Calculated properties

trigonal ScAl₅B₂N₈ in P3m1 by r2SCANh → theoretical VBM–CBM gap 3.3 eV
monoclinic Mg₂Ge₂Se₃Te₃ in Cm, -1% biaxial strain parallel to (001) by LDA → theoretical VBM–CBM gap 0.0 eV
orthorhombic Zr₃Co₄Si₄ in Immm, -2.4% biaxial strain parallel to (001) by r2SCAN → theoretical VBM–CBM gap 0.0 eV
Sr2LiAgIn4Si2 in Amm2 by r2SCAN+SOC → theoretical VBM–CBM gap 0.0 eV
orthorhombic Ag₂HgGeSe₄ in Pmn2₁, +1% biaxial strain parallel to (001) by HSE06 → theoretical VBM–CBM gap 0.6 eV
C10H6Tl2F4N4 in C2/m, at 2 GPa by PBEsol+D3(BJ) → theoretical VBM–CBM gap 1.7 eV
orthorhombic Mn₂FeAl₂B₂ in Cmmm by r2SCAN → theoretical VBM–CBM gap 0.0 eV
monoclinic WCo₂ in C2/m, pressure: 3 GPa by HISS → theoretical VBM–CBM gap 0.0 eV
tetragonal Nb₅MoSn₂ in P4̄m2, -3% biaxial strain parallel to (001) by HSE06 → theoretical VBM–CBM gap 0.0 eV
monoclinic MnAu₆Ag₂ in C2/m by PBEsol → theoretical VBM–CBM gap 0.0 eV
hexagonal Pt₂In in P6₃/mmc by HSE06 → theoretical VBM–CBM gap 0.0 eV
trigonal CdMg₇S₆Se₂ in P3m1, +3% (0001) biaxial strain, out-of-plane dimension fixed by MS0 → theoretical VBM–CBM gap 2.9 eV
orthorhombic Sn₄Mg₄Te₃Se₅ in Cmm2 by HSE06 → theoretical VBM–CBM gap 1.1 eV
tetragonal Cu₂SnAs₂ in I4̄2d by HSE06 → theoretical VBM–CBM gap 0.0 eV
orthorhombic UAu₂ in Cmmm, +3% biaxial strain parallel to (001) by HSE06 → theoretical VBM–CBM gap 0.0 eV
cubic Nb₆MnIn in Pm3̄ by rMS-RPBEl → theoretical VBM–CBM gap 0.0 eV
trigonal Ge₄SiC in P3m1, pressure: 10 GPa by PBEsol → theoretical VBM–CBM gap 0.0 eV
monoclinic TiSb₃P in Pm, uniaxial strain ∥ [010]: +1% by r2SCAN+SOC → theoretical VBM–CBM gap 0.0 eV
h-zirconium ruthenium phosphide, +1% (112̄0) biaxial strain, out-of-plane dimension fixed by r2SCAN → theoretical VBM–CBM gap 0.0 eV; vs experiment: unstrained ZrRuP (P-62m): band gap = 0 eV (a metal, no gap)
monoclinic SnSi₅N₈ in Pm, +6.75% shear, axes [010] and [001] by PBEsol → theoretical VBM–CBM gap 2.9 eV
In2O3 in P63mc, at 12 GPa by HSE06 → theoretical VBM–CBM gap 0.5 eV; vs experiment: In2O3 (cubic, Ia-3) at ambient pressure: band gap = 2.8 eV (direct)
orthorhombic Fe₂TlTe₃ in Cmcm, up-down-up-down spin configuration by AM05 → theoretical VBM–CBM gap 0.0 eV
Al3VC2P2 in P-3m1 by HSEsol → theoretical VBM–CBM gap 0.0 eV
TaNbSn4 in I422, +4.5% biaxial strain in the (110) plane, other dimensions held by HSE06 → theoretical VBM–CBM gap 0.0 eV
thortveitite (scandium disilicate) in C2/m, pressure: 5 GPa by HSE06 → theoretical VBM–CBM gap 6.5 eV
orthorhombic Al₅Sb₃Te₃ in Pmm2, +1% biaxial strain parallel to (001) by WC → theoretical VBM–CBM gap 0.6 eV
SiBiTe3 in P21/m by HSE06 → theoretical VBM–CBM gap 0.0 eV; vs experiment: SiBiTe3 (R-3): band gap = 0.25 eV (infrared absorption edge)
trigonal MgCd₃SeTe₃ in P3m1, -3.6% biaxial strain parallel to (0001) by HSE06 → theoretical VBM–CBM gap 1.3 eV
bismuthinite (bismuth sulfide) by HSEsol → theoretical VBM–CBM gap 1.9 eV; vs experiment: band gap = 1.3 eV (orthorhombic)
rhombohedral C₃H₁₂AlN in R3m, +3.6% biaxial strain parallel to (112̄0) by v2-sregTM → theoretical VBM–CBM gap 5.3 eV
monoclinic CaIn₂I₄ in C2/m by PBEsol → theoretical VBM–CBM gap 2.3 eV
tetragonal MnRu₂As in P4/mmm, spin-parallel state by HSE06 → theoretical VBM–CBM gap 0.0 eV